Compound & Symmetry & Case & experiment & Functional & Remark & Result \\
\hline
spinel magnesium orthogermanate & - & Cd substitutional on Mg, substituted fraction x = 1/16 & Mg2GeO4 (spinel, Fd-3m): optical gap = 5.1 eV (film, spectroscopic ellipsometry) & HISS & - & calculated widest band gap in the vicinity of the Fermi level 5.972 eV; calculated HOMO-LUMO gap 5.972 eV \\
Cr2TiO4 & C2/c & - & - & HISS & - & calculated widest band gap in the vicinity of the Fermi level 4.032 eV; calculated HOMO-LUMO gap 4.032 eV; maximum spin magnetic moment on a single atom 3.214 Bohr magnetons \\
K2NaInAs2 & C2/c & neutral K-on-In antisite, 24-atom cell & - & HSEsol & - & calculated widest band gap in the vicinity of the Fermi level 0.699 eV; calculated HOMO-LUMO gap 0.000 eV; maximum spin magnetic moment on a single atom 0.336 Bohr magnetons \\
TiS3 & P21/m & Ir substituting for Ti, 1 in 8 & undoped TiS3 (P21/m): band gap = 1.3 eV & optB88-vdW & - & calculated widest band gap in the vicinity of the Fermi level 0.389 eV; calculated HOMO-LUMO gap 0.000 eV \\
Cu2S2Se2SiZn & C2 & Ni substitutional on Cu, substituted fraction x = 1/8 & - & HISS & doubtful & calculated widest band gap in the vicinity of the Fermi level 2.348 eV \\
GaI3Na2 & C2/m & - & - & DFT-HSE06 & - & calculated widest band gap in the vicinity of the Fermi level 3.300 eV; calculated HOMO-LUMO gap 3.300 eV \\
stannite Cu2HgS4Sn & - & Cd substitutional on Sn, substituted fraction x = 1/5 & undoped Cu2HgS4Sn (I-42m): optical gap = 0.9 eV (at an unstated temperature) & DFT-HSE06 & - & calculated widest band gap in the vicinity of the Fermi level 0.764 eV; calculated HOMO-LUMO gap 0.000 eV \\
AuCl3Fr4 & Cmmm & neutral Au self-interstitial, simulation box of 32 atoms & - & DFT-PBEsol & - & calculated widest band gap in the vicinity of the Fermi level 1.503 eV; calculated HOMO-LUMO gap 0.338 eV \\
rubidium triiodide & Pnma & - & - & optB88-vdW & - & calculated widest band gap in the vicinity of the Fermi level 1.777 eV; calculated HOMO-LUMO gap 1.777 eV \\
ordered Cd1.5Zn0.5SnO4 & Pm & - & - & HISS & - & calculated widest band gap in the vicinity of the Fermi level 3.193 eV; calculated HOMO-LUMO gap 3.193 eV \\
ordered Sn0.4Ge0.6Te & R3m & - & - & DFT (LDA) & - & calculated widest band gap in the vicinity of the Fermi level 0.327 eV; calculated HOMO-LUMO gap 0.327 eV \\
O12Y4Zr3 & P-1 & S substitutional on O (site 1 of 6), substituted fraction x = 1/24 & - & DFT-r2SCAN & - & calculated widest band gap in the vicinity of the Fermi level 4.063 eV; calculated HOMO-LUMO gap 4.063 eV \\
F8Ge2Zr & C2/m & Cl substitutional on F (site 3 of 3), substituted fraction x = 1/32 & - & DFT-HSE06 & doubtful: the cells may differ in a second way, such as a distortion that only some of them made, so their differences needn't come from the stated change & calculated widest band gap in the vicinity of the Fermi level 5.535 eV; calculated HOMO-LUMO gap 5.535 eV \\
wakefieldite (yttrium orthovanadate) & - & Pt substitutional on vanadium, dopant: Pt, 25% & undoped YVO4 (I41/amd): band gap = 3.8 eV & DFT-r2SCAN & - & calculated widest band gap in the vicinity of the Fermi level 0.689 eV; calculated HOMO-LUMO gap 0.689 eV \\
Mg3N8Si3Y2 & Pm & Sn substitutional on Si (site 2 of 2), substituted fraction x = 1/6 & - & DFT-HSE06 & - & calculated widest band gap in the vicinity of the Fermi level 2.367 eV; calculated HOMO-LUMO gap 2.367 eV \\
ClH2LuO2 & P2_1/m & neutral O vacancy (site 1 of 2), simulation box of 24 atoms & - & DFT-PBEsol & - & calculated widest band gap in the vicinity of the Fermi level 4.349 eV; calculated HOMO-LUMO gap 4.349 eV \\
Ga3AlN4 & I-42m & neutral Ga vacancy (site 2 of 2), 32-atom cell & Ga3AlN4 (alloy, P63mc): band gap = 3.95 eV (film, 106 nm, 300 K, spectroscopic ellipsometry) & PBEsol+D3(BJ) & doubtful: the moment doesn't fit the electron count, so bands are partly filled on this k-mesh & calculated widest band gap in the vicinity of the Fermi level 1.476 eV; calculated HOMO-LUMO gap 0.000 eV \\
As4Cu2Mg2Sr3 & P-3m1 & - & - & DFT-PBEsol & - & calculated widest band gap in the vicinity of the Fermi level 0.297 eV; calculated HOMO-LUMO gap 0.297 eV \\
sulfur & P3_221 & substitutional Cd atom (site 1 of 2), dopant: Cd, 11.1% & undoped S (native sulfur, Fddd): band gap = 2.6 eV (approximate) & HSE06+D3(BJ) & - & calculated widest band gap in the vicinity of the Fermi level 1.850 eV; calculated HOMO-LUMO gap 1.850 eV \\
AlCsF6Hg & P312 & neutral F self-interstitial, simulation box of 27 atoms & - & DFT-PBEsol & - & calculated widest band gap in the vicinity of the Fermi level 3.444 eV; calculated HOMO-LUMO gap 0.000 eV \\
wurtzite-stannite Ag2GeS4Zn & - & Cd substitutional on Zn, substituted fraction x = 1/4 & undoped Ag2GeS4Zn (tetragonal, I-42m): band gap = 2.5 eV & PBE0 & - & calculated widest band gap in the vicinity of the Fermi level 2.546 eV; calculated HOMO-LUMO gap 2.546 eV \\
Na2TlAs & P21/m & Li substituting for Na (next to 4 As, 5 Na and 3 Tl), 1 in 24 & - & r²SCAN+rVV10 & - & calculated widest band gap in the vicinity of the Fermi level 0.464 eV; calculated HOMO-LUMO gap 0.464 eV \\
ordered In0.625Ga0.375Se & P3m1 & Si substitutional on In (site 5 of 5), substituted fraction x = 1/15 & - & r²SCAN+D4 & - & calculated widest band gap in the vicinity of the Fermi level 0.816 eV; calculated HOMO-LUMO gap 0.000 eV \\
ordered Mg0.2Cd0.4Zn0.4O & Cm & neutral Mg self-interstitial, simulation box of 30 atoms & - & DFT-r2SCAN & - & calculated widest band gap in the vicinity of the Fermi level 0.787 eV; calculated HOMO-LUMO gap 0.787 eV \\
Cu2O4SiZn & C2/m & F substitutional on O (4-fold site), substituted fraction x = 1/16 & - & DFT-HSE06 & - & calculated widest band gap in the vicinity of the Fermi level 1.762 eV; calculated HOMO-LUMO gap 0.000 eV \\
Co2MoSi3 & R3m & Al substituting for Si (site 1 of 3), 1 in 12 & - & mBEEF & - & calculated widest band gap in the vicinity of the Fermi level 0.252 eV; calculated HOMO-LUMO gap 0.000 eV \\
LaPSeSr & R3m & - & - & DFT-HSE06 & - & calculated widest band gap in the vicinity of the Fermi level 1.536 eV; calculated HOMO-LUMO gap 1.536 eV \\
O7Si2SrTi & Cmcm & - & - & r²SCAN+rVV10 & - & calculated widest band gap in the vicinity of the Fermi level 4.305 eV; calculated HOMO-LUMO gap 4.305 eV \\
cadmium stannate & C2/m & neutral Cd antisite on the Sn site, simulation box of 28 atoms & - & DFT-HSE06 & - & calculated widest band gap in the vicinity of the Fermi level 0.870 eV; calculated HOMO-LUMO gap 0.000 eV; total magnetic moment per cell 2 Bohr magnetons; maximum spin magnetic moment on a single atom 0.244 Bohr magnetons \\
ScAlO3 perovskite & Pnma & - & - & DD-PBE0 & - & calculated widest band gap in the vicinity of the Fermi level 7.318 eV; calculated HOMO-LUMO gap 7.318 eV \\
Y2Sc4AlN7 & R-3m & neutral Li interstitial, 42-atom cell & - & DFT-HSE06 & - & calculated widest band gap in the vicinity of the Fermi level 1.030 eV; calculated HOMO-LUMO gap 0.000 eV \\
ordered Ga0.8Al0.2As0.8Sb0.2 & R3m & - & - & DFT-HSE06 & - & calculated widest band gap in the vicinity of the Fermi level 0.529 eV; calculated HOMO-LUMO gap 0.529 eV \\